GGA-PBEsol run on Rb3HCl2 [P-3m1] finished: G_Hill = 7.89 GPa, VRH-averaged elastic modulus E = 19.99 GPa, C11 = 23.15 GPa, C12 = 8.65 GPa, C13 = 10.60 GPa
GGA-PBEsol run on cesium mercury indium chloride CsHgInCl6 [P312, No. 149] finished: G_Hill = 4.97 GPa, VRH-averaged elastic modulus E = 13.50 GPa, C11 = 28.62 GPa, C12 = 17.24 GPa, C13 = 10.94 GPa
r²SCAN+D3(BJ) run on BiSb3S2Se4 [Pm] finished: G_Hill = 15.26 GPa, VRH-averaged elastic modulus E = 37.99 GPa, mixing energy relative to Sb2SSe2 and Bi2SSe2 in the R3m structure = -0.832 meV/atom, ν (Hill average) = 0.245
PET-OMAD-S (machine-learned potential) run on Au2C3Se3 [P-1, No. 2] finished: G_Hill = 11.57 GPa, VRH-averaged elastic modulus E = 29.33 GPa, highest Gamma-point phonon wavenumber of the calculated cell = 1463 1/cm, ν (Hill average) = 0.267, isotropic aggregate V_P = 2.241 km s⁻¹, shear sound speed (polycrystalline) = 1.263 km s⁻¹
vdW-DF3-opt2 run on gold copper indium telluride AuCuIn2Te4 [I-4, No. 82] finished: G_Hill = 16.00 GPa, VRH-averaged elastic modulus E = 43.11 GPa, C11 = 59.83 GPa, C12 = 40.64 GPa, C13 = 40.52 GPa
MACE-MPA-0 (machine-learned potential) run on C8N4H24BrCl [P21] finished: G_Hill = 3.04 GPa, VRH-averaged elastic modulus E = 8.26 GPa, highest Gamma-point phonon wavenumber of the calculated cell = 3241 1/cm, ν (Hill average) = 0.359, isotropic aggregate V_P = 3.336 km s⁻¹, shear sound speed (polycrystalline) = 1.563 km s⁻¹
DFT-LDA run on NaSr2O6I [Fm-3m, No. 225] finished: G_Hill = 62.36 GPa, VRH-averaged elastic modulus E = 156.3 GPa, C11 = 217.0 GPa, C12 = 49.90 GPa, C44 = 51.19 GPa, ν (Hill average) = 0.253
SevenNet-0 (machine-learned potential) run on strontium bismuth oxide Sr5Bi2O2 [P4/mmm, No. 123] finished: G_Hill = 12.60 GPa, VRH-averaged elastic modulus E = 34.10 GPa, C11 = 54.85 GPa, C12 = 49.71 GPa, C13 = 22.77 GPa, C33 = 54.96 GPa
PET-OMat-S (machine-learned potential) run on cubic SrRuO3 [Pm-3m] finished: G_Hill = 60.66 GPa, VRH-averaged elastic modulus E = 160.4 GPa, C11 = 237.9 GPa, C12 = 106.2 GPa, C44 = 57.43 GPa, ν (Hill average) = 0.322 [lab value: SrRuO3 (Pnma): shear modulus 60.1 GPa (sound velocities), Young's modulus 161 GPa (sound velocities), Poisson's ratio 0.343 (polycrystal, 97% dense, ultrasonic pulse-echo)]
MACE-MPA-0+D3(BJ) (machine-learned potential) run on Ti-V-Co-Al compound TiVCoAl [F-43m, No. 216] finished: G_Hill = 80.93 GPa, VRH-averaged elastic modulus E = 212.2 GPa, C11 = 280.7 GPa, C12 = 140.7 GPa, C44 = 89.15 GPa, ν (Hill average) = 0.311
PET-OMat-S (machine-learned potential) run on AlIn3Ga4P6Sb2 [Pm, No. 6] finished: G_Hill = 32.62 GPa, VRH-averaged elastic modulus E = 82.66 GPa, highest Gamma-point phonon wavenumber of the calculated cell = 400.9 1/cm, mixing energy relative to In2Ga2P3Sb and Al2Ga2P3Sb in the R3m structure = 1.521 meV/atom, ν (Hill average) = 0.267, H_V (empirical estimate) = 4.926 GPa
rev-vdW-DF2 run on Bi4Te4SO [P2/m, No. 10] finished: G_Hill = 17.20 GPa, VRH-averaged elastic modulus E = 43.97 GPa, highest Gamma-point phonon wavenumber of the calculated cell = 206.9 1/cm, ν (Hill average) = 0.278
PET-OMat-S (machine-learned potential) run on Hf-Ti-Cu-Ga compound Hf2TiCu3Ga3 [Amm2, No. 38] finished: G_Hill = 62.73 GPa, VRH-averaged elastic modulus E = 160.9 GPa, highest Gamma-point phonon wavenumber of the calculated cell = 247.6 1/cm, mixing energy relative to HfCuGa and TiCuGa in the P-62m structure = 2.905 meV/atom, ν (Hill average) = 0.282, isotropic aggregate V_P = 4.675 km s⁻¹
MACE-MPA-0 (machine-learned potential) run on W4C3Si [P63/mmc, No. 194] finished: G_Hill = 80.20 GPa, VRH-averaged elastic modulus E = 219.4 GPa, C11 = 383.2 GPa, C12 = 188.9 GPa, C13 = 237.7 GPa, C33 = 400.9 GPa
PET-MAD-S 1.6 (machine-learned potential) run on Hf3C2Si [P63/mmc, No. 194] finished: G_Hill = 107.2 GPa, VRH-averaged elastic modulus E = 266.4 GPa, C11 = 309.3 GPa, C12 = 105.3 GPa, C13 = 118.4 GPa, C33 = 254.7 GPa
SevenNet-0 (machine-learned potential) run on Ni3CN [Cmcm, No. 63] finished: G_Hill = 19.87 GPa, VRH-averaged elastic modulus E = 58.12 GPa, highest Gamma-point phonon wavenumber of the calculated cell = 425.2 1/cm, ν (Hill average) = 0.462, isotropic aggregate V_P = 6.113 km s⁻¹, shear sound speed (polycrystalline) = 1.618 km s⁻¹
SevenNet-0 (machine-learned potential) run on calcium rhodium nitride Ca2RhN2 [I4/mmm, No. 139] finished: G_Hill = 29.39 GPa, VRH-averaged elastic modulus E = 75.66 GPa, C11 = 89.09 GPa, C12 = 29.74 GPa, C13 = 41.20 GPa, C33 = 152.4 GPa
PET-OMat-S+D3(BJ) (machine-learned potential) run on Zn2Hg3SeTe4 [C2, No. 5] finished: G_Hill = 16.46 GPa, VRH-averaged elastic modulus E = 43.91 GPa, highest Gamma-point phonon wavenumber of the calculated cell = 206.0 1/cm, mixing energy relative to Zn5SeTe4 and Hg5SeTe4 in the I-4 structure = 3.910 meV/atom, ν (Hill average) = 0.334, isotropic aggregate V_P = 3.049 km s⁻¹
Stillinger-Weber (force field) run on Cd6Zn4Se2TeS7 [Pm, No. 6] finished: G_Hill = 34.67 GPa, VRH-averaged elastic modulus E = 89.33 GPa, highest Gamma-point phonon wavenumber of the calculated cell = 439.9 1/cm, mixing energy relative to Cd3Zn2SeTe4 and Cd3Zn2SeS4 in the R3m structure = 27.52 meV/atom, ν (Hill average) = 0.288, isotropic aggregate V_P = 4.826 km s⁻¹
SevenNet-l3i5 (machine-learned potential) run on Nb2V2CN3 [P3m1, No. 156] finished: G_Hill = 99.62 GPa, VRH-averaged elastic modulus E = 270.3 GPa, C11 = 448.8 GPa, C12 = 245.9 GPa, C13 = 221.9 GPa, C33 = 565.4 GPa
PET-MAD-S 1.6 (machine-learned potential) run on Sc-Pd-Sn compound ScPd2Sn [P63/mmc, No. 194] finished: G_Hill = 36.19 GPa, VRH-averaged elastic modulus E = 98.22 GPa, C11 = 188.4 GPa, C12 = 87.79 GPa, C13 = 80.18 GPa, C33 = 161.5 GPa
r²SCAN run on W-Ni-Ir-Co compound W2Ni3IrCo2 [Pm, No. 6] finished: G_Hill = 118.8 GPa, VRH-averaged elastic modulus E = 314.4 GPa, highest Gamma-point phonon wavenumber of the calculated cell = 281.2 1/cm, ν (Hill average) = 0.323, isotropic aggregate V_P = 5.561 km s⁻¹, shear sound speed (polycrystalline) = 2.841 km s⁻¹
PET-OMat-S (machine-learned potential) run on titanium carbide Ti6C5 [C2/m, No. 12] finished: G_Hill = 146.8 GPa, VRH-averaged elastic modulus E = 354.5 GPa, ν (Hill average) = 0.207, isotropic aggregate V_P = 9.219 km s⁻¹, shear sound speed (polycrystalline) = 5.601 km s⁻¹, Debye temperature from elastic constants = 823.4 K
GGA-PBEsol run on indium aluminum arsenide InAl3As4 [Pmm2, No. 25] finished: G_Hill = 35.78 GPa, VRH-averaged elastic modulus E = 91.30 GPa, ν (Hill average) = 0.276, H_V (empirical estimate) = 5.403 GPa, isotropic aggregate V_P = 5.205 km s⁻¹, shear sound speed (polycrystalline) = 2.896 km s⁻¹